DFT results

We ran DFT (r2SCAN) on the (100) surface of Fe4Co in C2/m (10.4 Å film) (remark: doubtful: it includes the strain energy of another functional's geometry) and found that its surface energy per unit area is 3.44 J/m^2. We ran DFT (PBE) on the (112̄0) facet of Al₅AsSb₄ in R3m, no. 160 (film 4.3 angstroms in thickness) and found that its theoretical smallest direct gap is 1.667 eV. When the (110) facet of anatase TiO₂ in I4₁/amd, no. 141 (film 6.7 angstroms in thickness) is calculated with DFT (PBEsol), the mean nearest-neighbor separation is 1.840 Å, the extent of the slab's atomic coordinates along the surface normal is 5.569 Å and the minimum distance between any two atoms is 1.780 Å. When the (110) surface of AlSb in F-43m (6.5 Å film) is calculated with DFT (PBE), the ionization potential (IP) is 4.90 eV. Experimentally, the (110) surface of AlSb (F-43m) has an ionisation energy of 5.22 eV ((110) face). We ran DFT (PBE) on the (100) surface of cristobalite-type AlPO4 in I-4 (7.6 Å film) and found that its mean nearest-neighbor separation is 1.590 Å, its extent of the slab's atomic coordinates along the surface normal is 6.887 Å and its minimum distance between any two atoms is 1.465 Å. We ran DFT (r2SCAN) on a Sn-on-Al substitution (next to 8 Al, 2 W and 2 Zr) in Al₆WZr in C2/m, no. 12 (2.78% Sn doping, +1% biaxial strain in the (001) plane ({101} in the parent tetragonal cell)) and found that its DOS near EF (about ±0.4 eV) is 0.276 states/eV per atom. When a neutral Zn vacancy (site 2 of 4) in Zn4S3Se in P3m1 (32-atom cell) is calculated with DFT (PBE) (remark: doubtful), the net spin magnetisation per cell is 0.109 μB and the largest local spin magnetic moment μ_spin is 0.028 μB. We ran DFT (PBEsol) on CrTiN2 in P4/mmm and found that its a is 2.940 Å and its unit-cell edge length c is 4.134 Å. When a Pb-on-Ga substitution (site 4 of 5) in AlGa₅Sb₆ in P3m1, no. 156 (1 of 15 replaced) is calculated with revPBE (remark: doubtful: it includes the strain energy of another functional's geometry), the ΔE_sub is 0.87 eV. When an isolated sheet of PbBr₂ in Cmce, no. 64 (2 monolayers) is calculated with DFT (PBE), the ionization potential (IP) is 6.89 eV. When the (100) facet of WVC in Pmn2₁, no. 31 (film 4.4 angstroms in thickness) is calculated with DFT (PBE), the surface energy per unit area is 3.41 J/m^2. We ran DFT (LDA) on HgAg₂SiTe₄ in I4̄2m, no. 121 and found that its lowest zone-centre optic mode frequency (negative when imaginary) is 25.13 cm-1. When Ni₃Pt₃Ge₂Si in Pm, no. 6 is calculated with DFT (r2SCAN) (remark: doubtful: it includes the strain energy of another functional's geometry), the ΔHf is -0.42 eV/atom. We ran DFT (LDA) on an Al-on-Si substitution (site 2 of 2) in α-Si₃N₄ in P31c, no. 159 (1 of 12 replaced) (remark: doubtful) and found that its net spin magnetisation per cell is 0.356 μB and its largest local spin magnetic moment μ_spin is 0.068 μB. We ran LAK on GeSi₅N₈ in I4̄, no. 82 and found that its theoretical largest spacing between adjacent energy levels near the Fermi level is 4.699 eV and its theoretical gap between the highest occupied and lowest unoccupied levels is 4.699 eV. When Ni substituting for In in ZnInAlO4 in Imma (1 in 4) is calculated with DFT (r2SCAN), the net spin magnetisation per cell is 1 μB and the largest local spin magnetic moment μ_spin is 0.838 μB. When the (11-20) surface of Cu2PBr in R3m (5.5 Å film) is calculated with DFT (PBE) (remark: doubtful: the cells may differ in a second way, such as a distortion that only some of them made, so their differences needn't come from the stated change), the surface energy per unit area is -0.07 J/m^2. We ran MACE-MPA-0 (machine-learned potential) on B₂NAs in P3m1, no. 156 and found that its highest zone-center phonon frequency of the computed cell is 851.5 cm-1. When Mn₄Si₃Ge in R3, no. 146 is calculated with SevenNet-0 (machine-learned potential), the bulk modulus is 150 GPa. When an isolated sheet of In₄Se₃S in C2/m, no. 12 (1 monolayer) is calculated with HSE06@PBE, the theoretical smallest direct gap is 2.514 eV. When a neutral In vacancy in In2GeSiO7 in Cm (33-atom cell) is calculated with DFT (PBEsol), the avg. 1NN radial relaxation around the defect (+ outward, − inward) is 0.321 Å and the maximum change in position of a host atom is 0.656 Å. When the (112̄0) facet of rosiaite (PbSb₂O₆) (film 10.8 angstroms in thickness) is calculated with DFT (PBE), the surface energy per unit area is 0.88 J/m^2. We ran DFT (PBE) on hcp Au in P6₃/mmc, no. 194 (remark: doubtful) and found that its DOS near EF (about ±0.2 eV) is 0.314 states/eV per atom. When Cd₃ZnSe₄ in P4̄3m, no. 215 is calculated with DFT (LDA), the ΔHf is -0.57 eV/atom. When the (010) surface of KHS in P21/m (9.7 Å film) is calculated with DFT (PBE), the electron affinity is 1.76 eV. When a Ge-on-Al substitution (site 1 of 2) in Al₂Mo₃Nb₃ in Pmm2, no. 25 (with 12.5% germanium) is calculated with DFT (PBEsol) (remark: doubtful), the DOS near EF (about ±0.4 eV) is 0.767 states/eV per atom. We ran DFT (PBEsol) on the (110) facet of zinc-blende AlP in F4̄3m, no. 216 (film 11.6 angstroms in thickness) and found that its surface energy per unit area is 1.00 J/m^2. We ran r2SCAN+D3(BJ)-ATM on the (100) surface of ZrAgZnC2 in I-4m2 (6.1 Å film) (remark: doubtful) and found that its DOS near EF (about ±0.2 eV) is 0.083 states/eV per atom. We ran DFT (PBEsol) on the (010) facet of W₄Nb in Fmmm, no. 69 (film 6.7 angstroms in thickness) and found that its work function is 4.88 eV. We ran rev-vdW-DF2 on an isolated sheet of PtMnS₄ in P2/m, no. 10 (2 monolayers) and found that its magnetic moment per atom is 0.50 Bohr magnetons per atom. When the (100) facet of ZnCd₄S₂Se₃ in Imm2, no. 44 (film 4.2 angstroms in thickness) is calculated with DFT (PBEsol), the mean nearest-neighbor separation is 2.411 Å, the extent of the slab's atomic coordinates along the surface normal is 3.103 Å and the minimum distance between any two atoms is 2.267 Å. When BiAlV in P3₁12, no. 151 is calculated with AM05, the DOS near EF (about ±0.4 eV) is 0.678 states/eV per atom, the spin polarization around the Fermi energy is 11.51 % and the largest local spin magnetic moment μ_spin is 0.553 μB.